GaBaF5 in No. 19, praseodymium on the barium site
functional: HSE06 hybrid DFT
remark: 4f levels left out
E(−/+) - E_VBM: 7.20 eV
E_CBM - E(−/+): 1.34 eV

lanthanum oxytelluride in No. 139
functional: r2SCAN meta-GGA
atomic volume: 22.5 Å³ per atom
lab value: volume 22.26 Å³/atom (diffraction)

orthorhombic perovskite NbSrO3, (100) surface plane, outermost layer O, subsurface SrNbO
functional: r2SCAN meta-GGA
perpendicular relaxation of the outermost oxygen atoms away from the slab's central plane: -0.30 angstrom

In4Sc2O9 in No. 165, oxygen interstitial
functional: r2SCAN with HSE06 band edges
zero-phonon energy for hole capture at a centre of charge -2: 2.43 eV
lattice reorganization energy λ (h⁺ capture, initial q = -2): 1.11 eV
avg. phonon energy (h⁺ capture at q = -2): 37 meV
Huang–Rhys factor S (lower bound, hole capture, q = -2): 30.0
classical barrier for nonradiative hole capture in charge state -2: 0.39 eV
PL peak position for radiative hole capture by the -2 charge state: 1.32 eV

ordered ZrSe1.5S1.5 in No. 6
functional: r2SCAN+rVV10
layer strain upon isolation from the bulk: 0.0 %
interlayer spacing in the crystal: 9.25 angstrom
min. interlayer contact length: 3.66 angstrom

ε-Ti2N in P42/mnm, (100) surface, ending in Ti over N
functional: r2SCAN meta-GGA
mean in-plane tensile surface stress: 4.5 N/m

CaRu2As2 in I4/mmm, (001) surface, ending in Ca over As
functional: r2SCAN meta-GGA
electron work function: 2.38 eV

ε-Sn2Au, (010) surface plane, outermost layer Sn, subsurface Au
functional: r2SCAN meta-GGA
perpendicular relaxation of the outermost tin atoms away from the slab's central plane: -0.29 angstrom

ordered Ba0.5Sr0.5TiO3 in No. 107
functional: r2SCAN meta-GGA
energy above the convex hull: 10 meV/atom
cohesive energy: 6.45 eV atom⁻¹
mass density: 5.55 g/cm3

Ni4MgO8 in No. 166, (10-14) surface plane, outermost layer half a plane of Ni, subsurface 2 O
functional: r2SCAN+U
energy of occupied surface states above the valence band maximum: 0.83 eV
mean in-plane tensile surface stress: -0.3 N/m

titanium pyroarsenate in No. 15, aluminum on the titanium site
functional: r2SCAN with HSE06 band edges
remark: further charges may be stable
E(−/0) - E_VBM: 1.23 eV
E_CBM - E(−/0): 3.35 eV

stannite copper cadmium tin sulphide in No. 121, (102) surface plane, outermost layer 2 S, subsurface Cu2CdSn
functional: r2SCAN meta-GGA
surface energy σ: 0.54 J m-2

SnSrTeO6 in No. 149, antisite tin on the tellurium sublattice
functional: HSE06 hybrid DFT
E(2−/−) - E_VBM: 2.10 eV
E_CBM - E(2−/−): 2.50 eV

Zn2SnSe4 in I-4, F on Se's site
functional: r2SCAN+rVV10 with HSE06 band edges
E(0/+) - E_VBM: 0.94 eV
E_CBM - E(0/+): 0.83 eV
E(−/0) - E_VBM: 0.97 eV
E_CBM - E(−/0): 0.80 eV

zinc pyroarsenate in No. 15, silicon on the arsenic site, site 8f at 0.24 0.02 0.54
functional: HSE06 hybrid DFT
remark: further charges may be stable
E(−/0) - E_VBM: 0.87 eV
E_CBM - E(−/0): 3.33 eV

ordered In0.5Al0.5Sb in No. 160, antimony-site vacancy, site 3a at 0 0 0.62
functional: r2SCAN+rVV10 with HSE06 band edges
remark: further charges may be stable
E(0/+) - E_VBM: 0.14 eV
E_CBM - E(0/+): 1.02 eV
E(−/0) - E_VBM: 0.35 eV
E_CBM - E(−/0): 0.81 eV
E(2−/−) - E_VBM: 0.97 eV
E_CBM - E(2−/−): 0.19 eV

barium trisulfide in No. 113, hydrogen in an interstitial position
functional: HSE06 hybrid DFT
E(0/+) - E_VBM: 0.96 eV
E_CBM - E(0/+): 1.51 eV
E(−/0) - E_VBM: 1.05 eV
E_CBM - E(−/0): 1.42 eV

YTbRb2O4 in No. 164, fluorine on the oxygen site, site 2d at 1/3 2/3 0.91
functional: r2SCAN with HSE06 band edges
remark: further charges may be stable
unpaired-spin count for q = +1: 0.00
unpaired-spin count for q = 0: 1

VNbCu6Te8 in No. 111, tungsten on the niobium site
functional: HSE06 hybrid DFT
remark: further charges may be stable
E(0/+) - E_VBM: 0.58 eV
E_CBM - E(0/+): 0.77 eV

MgB12C2 in No. 74, (011) surface plane, outermost layer 2 B, subsurface Mg
functional: r2SCAN meta-GGA
mean in-plane tensile surface stress: 0.5 N/m

Zr2Si0.75Co0.25 in No. 140, randomly substituted solid solution
functional: r2SCAN meta-GGA
mean nearest-neighbour Zr–Si distance: 2.82 angstrom
mean nearest-neighbour Zr–Co distance: 2.79 angstrom
mean nearest-neighbour Si–Si distance: 2.70 angstrom
mean nearest-neighbour Si–Co distance: 2.64 angstrom
mean nearest-neighbour Co–Co distance: 2.56 angstrom

Rb2ZnBr4 in Pnma, (010) surface, ending in Br over Rb2ZnBr2, from the bulk band edges
functional: HSE06 hybrid DFT
ionization potential (IP): 7.37 eV

InVO4 in Cmcm, (110) surface, ending in half a plane of In over O
functional: r2SCAN meta-GGA
perpendicular relaxation of the outermost indium atoms away from the slab's central plane: -1.21 angstrom

Bi2P4O13 in No. 15, chlorine on the oxygen site, site 8f at 0.11 0.49 0.39, in the growth that favours it most
functional: r2SCAN with HSE06 band edges
remark: further charges may be stable
defect formation energy E^f for a mid-gap Fermi level: 1.29 eV